Simulation summary

Task: estimate the r²SCAN result for 1T-VTe₂ (space group P3̄m1, trigonal).
Answer: density of states at the Fermi level 0.643 states/eV per atom, mean Fermi velocity 2.552 10⁵ m/s, spin polarisation near the Fermi level 74.04 % and largest spin moment on one atom 1.458 μB

Q: What does PBE+D3 give for trigonal Te?
A: The bulk modulus is 31 GPa.
In experiments on it, the bulk modulus is 22 GPa (trigonal).

Task: estimate the CHGNet 0.3.0 (machine-learned potential) result for W₂MoO₉ (space group P3̄m1, trigonal) (uniaxially strained by -0.8% along [0001]).
Answer: energy relative to the unstrained cell 0.387 meV/atom and uniaxial stress, positive in tension -1.031 GPa

Task: estimate the GGA-PBEsol result for Ru₃Ge (space group Pm3̄m, cubic) (remark: without LO-TO splitting).
Answer: top optical phonon 214 cm-1

Q: What does Stillinger-Weber (force field) give for ordered Zn₀.₅Hg₀.₅Te (space group P4̄m2, tetragonal) ((001) in-plane biaxial strain of +1.5%)?
A: The energy relative to the unstrained cell is 2.749 meV/atom and the mean in-plane stress, positive in tension is 0.938 GPa.

Task: estimate the GGA-PBE result for NbO₂ (space group I4₁/amd, tetragonal) (in the unit cell of TiO₂).
Answer: mean distance to the nearest neighbour 1.908 Å and mean distance from the Nb site to its 6 nearest neighbours 2.027 Å

Q: What does r²SCAN give for WTaIrPt (space group Pmm2, orthorhombic) (under an applied pressure of 4 GPa)?
A: The lattice constant a is 2.779 Å, the lattice constant b is 4.529 Å, the lattice constant c is 4.886 Å, the density is 20.30 g/cm³, the mean distance to the nearest neighbour is 2.751 Å and the shortest distance from Ta to its first shell of neighbours is 2.754 Å.

Task: estimate the SevenNet-0 (machine-learned potential) result for a sheet of CoCl2 (+1.5% uniaxial strain along a shortest lattice vector) (remark: without LO-TO splitting).
Answer: top optical phonon 226 cm-1

Task: estimate the GGA-PBE result for HfSi5N8 (space group I-4).
Answer: mean electron mass 0.46 m_e

Task: estimate the GGA-PBEsol result for ordered Ga₀.₅Al₀.₅Sb₀.₂₅As₀.₇₅ (space group Amm2, orthorhombic) (uniaxially strained by -0.75% along [010]).
Answer: lattice constant a 4.092 Å, lattice constant b 8.130 Å, lattice constant c 11.61 Å, density 4.642 g/cm³, mean distance to the nearest neighbour 2.475 Å and shortest distance from Sb to its first shell of neighbours 2.585 Å

Q: What does GGA-PBE give for PdFe₃ (space group C2/m, monoclinic) (remark: not the ground state)?
A: The energy of formation is 0.2 eV/atom.

Task: estimate the rev-vdW-DF2 result for CrPF (space group P6̄m2, hexagonal) (in the unit cell of WPF).
Answer: net moment 0.3 μB/atom

Q: What does PBE0@PBE give for w-BN (space group P6₃mc, hexagonal) (uniaxial [0001] strain of +2%, laterally clamped)?
A: The calculated smallest direct gap is 10.30 eV.
Experiment gives BN (hexagonal (layered), P63/mmc) a smallest direct gap of 6.42 eV (film, 300 K, photocurrent excitation spectroscopy).

Task: estimate the r²SCAN result for LuNbO₄ (space group P4̄m2, tetragonal).
Answer: density 8.212 g/cm³, mean distance to the nearest neighbour 2.064 Å, lattice constant a 3.546 Å, lattice constant c 5.336 Å and mean distance from the Lu site to its 4 nearest neighbours 2.129 Å

Task: estimate the GGA-PBEsol result for VAsBr (space group Cmmm, orthorhombic) (under an applied pressure of 1 GPa).
Answer: longest distance from Br to its first shell of neighbours 2.589 Å and change in volume -1.445 %

Q: What does GGA-PBEsol give for B1 HfN ((001) in-plane biaxial strain of +1.5%)?
A: The volume is 12 Å³/atom.
In the lab, unstrained HfN (Fm-3m) shows a volume of 11.53 Å³/atom (diffraction).

Q: What does GGA-PBE give for NbV₃C₄ (space group Pm3̄m, cubic)?
A: The lowest optical phonon at the zone centre (negative if imaginary) is 206.0 cm⁻¹.

Task: estimate the GGA-PBEsol result for wurtzite MgO (space group P6₃mc, hexagonal).
Answer: mean electron mass 0.34 m_e

Task: estimate the GGA-PBE result for ordered Hf₀.₂₅Zr₀.₇₅Se₂ (space group Pmmm, orthorhombic).
Answer: volume 24 Å³/atom

Q: What does r²SCAN give for ordered Hf₀.₅Zr₀.₅O₂ (space group Pc, monoclinic)?
A: The volume is 11 Å³/atom.

Q: What does MACE-MPA-0 (machine-learned potential) give for ZrNbF₆ (space group I4/mmm, tetragonal)?
A: The Poisson's ratio (Hill average) is 0.371.

Task: estimate the HSE result for rock-salt AgBr.
Answer: calculated smallest direct gap 3.783 eV
Experiment gives AgBr (phase not stated) a smallest direct gap of 4.44 eV (4.2 K, exciton peak plus binding energy, optical absorption).

Q: What does BLYP give for Li3SrGaTe4 (space group P-43m)?
A: The lowest optical phonon at the zone centre (negative if imaginary) is 39.93 cm⁻¹.

Q: What does r²SCAN give for ordered CdSe₀.₇₅Te₀.₂₅ (space group P3m1, trigonal) (uniaxially strained by -3% along [0001]) (remark: without LO-TO splitting)?
A: The top optical phonon is 196 cm-1.

Q: What does HSE06@PBE give for AlB₅N₆ (space group P6̄m2, hexagonal)?
A: The calculated smallest direct gap is 5.247 eV.

Task: estimate the GFN1-xTB (tight binding) result for ordered Ge₀.₅Si₂.₅N₄ (space group R3̄m, rhombohedral).
Answer: mean electron mass 0.38 m_e

Q: What does GGA-PBEsol give for Mg2CdZn3Te6 (space group P3m1)?
A: The calculated smallest direct gap is 0.984 eV.

Task: estimate the SevenNet-0 (machine-learned potential) result for AgInO₂ (space group P4mm, tetragonal) (remark: doubtful: it includes the strain energy of another functional's geometry).
Answer: energy of formation -0.6 eV/atom

Q: What does GGA-PBE give for half-Heusler TiNiSi?
A: The elastic constant C44 is 102.7 GPa, the Poisson's ratio (Hill average) is 0.253, the longitudinal speed of sound in a polycrystal is 7.367 km/s, the transverse speed of sound in a polycrystal is 4.239 km/s and the elastic Debye temperature is 575.6 K.

Q: What does EAM (force field) give for MgPd₆Au (space group P4/mmm, tetragonal)?
A: The lowest optical phonon at the zone centre (negative if imaginary) is 85.89 cm⁻¹.

Task: estimate the MEAM (force field) result for PdCo3 (space group R-3m) (-2.25% biaxial strain in the (0001) plane, other dimensions held).
Answer: energy relative to the unstrained cell 20.55 meV/atom and mean in-plane stress, positive in tension -12.87 GPa

Task: estimate the GGA-PBE result for hexagonal close-packed Ru ((101̄0) in-plane biaxial strain of +2.25%).
Answer: calculated band gap 0.0 eV
In experiments on unstrained Ru (P63/mmc), the band gap is 0 eV (a metal, no gap).